First-principles data

orthorhombic SnSiO4 (space group Pmn21, No. 31), -0.75% equibiaxial strain in (100) by DFT (PBEsol) (remark: without LO-TO splitting) => top zone-centre optical mode 883 cm^-1
monoclinic Cr3MnSe4 (space group P2/m, No. 10) by PET-OMat-S (machine-learned potential) (remark: not the ground state; without LO-TO splitting) => top zone-centre optical mode 230 cm^-1
orthorhombic Ga5P3As2 (space group Imm2, No. 44) by PET-OMAD-S+D3(BJ) (machine-learned potential) (remark: without LO-TO splitting) => top zone-centre optical mode 383 cm^-1
trigonal Cd2Zn2S3Se (space group P3m1, No. 156), +1.5% (0001) biaxial strain, out-of-plane dimension fixed by DFT (PBEsol) (remark: without LO-TO splitting) => top zone-centre optical mode 322 cm^-1
tetragonal SnSi3Ge4 (space group I-42m, No. 121), +1.2% [001]/[110] shear strain by GFN1-xTB (tight binding) (remark: without LO-TO splitting) => top zone-centre optical mode 353 cm^-1
NbVN2 (space group P-6) by DFT (PBEsol) (remark: without LO-TO splitting) => top zone-centre optical mode 664 cm^-1
rhombohedral Al2PSb (space group R3m, No. 160) by DFT (PBE) (remark: without LO-TO splitting) => top zone-centre optical mode 404 cm^-1
GeSi7 (space group P-43m), -1.5% biaxial strain in the (001) plane by DFT (PBEsol) (remark: without LO-TO splitting) => top zone-centre optical mode 510 cm^-1
zinc-blende GaP (space group F-43m), -2% biaxial strain in the (001) plane by DFT (PBE) (remark: without LO-TO splitting) => top zone-centre optical mode 355 cm^-1; vs lab value: unstrained GaP (zinc blende, F-43m): highest zone-centre phonon 367.3 cm⁻¹ (300 K, Raman scattering)
4H-silicon carbide (space group P63mc, No. 186) by non-SCC DFTB (tight binding) (remark: without LO-TO splitting) => top zone-centre optical mode 800 cm^-1; vs lab value: SiC (3-layer polytype, F-43m): highest zone-centre phonon 795 cm⁻¹ (Raman)
orthorhombic SnGeO4 (space group Cmmm, No. 65), +0.75% [100]/[001] shear strain by DFT (PBEsol) (remark: without LO-TO splitting) => top zone-centre optical mode 775 cm^-1
rhombohedral HgZnTe2 (space group R3m, No. 160), +2.4% (0001) biaxial strain, out-of-plane dimension fixed by Stillinger-Weber (force field) (remark: without LO-TO splitting) => top zone-centre optical mode 253 cm^-1